* rhombohedral Ni$_{3}$TeO$_{6}$ (R3, #146): mBJ highest spin magnetic moment among all atomic sites 1.787 Bohr magnetons [measured: ordered moment = 1.93 μB (for Ni, taken as equal on the three Ni sites, at 1.5 K, by neutron diffraction, on a powder)]
* monoclinic NiI$_{2}$ (C2/m, #12), -2.4% uniaxial strain along [100]: GGA-PBE highest spin magnetic moment among all atomic sites 1.267 Bohr magnetons [measured: unstrained NiI2 (C2/m): ordered moment = 1.6 μB (for Ni, 4.2 K)]
* orthorhombic Gd$_{2}$Eu$_{3}$Al$_{5}$ (Pmmn, #59): PBE+U highest spin magnetic moment among all atomic sites 7.070 Bohr magnetons
* monoclinic Y$_{2}$CoCrO$_{6}$ (P2$_{1}$/c, #14): r²SCAN highest spin magnetic moment among all atomic sites 2.810 Bohr magnetons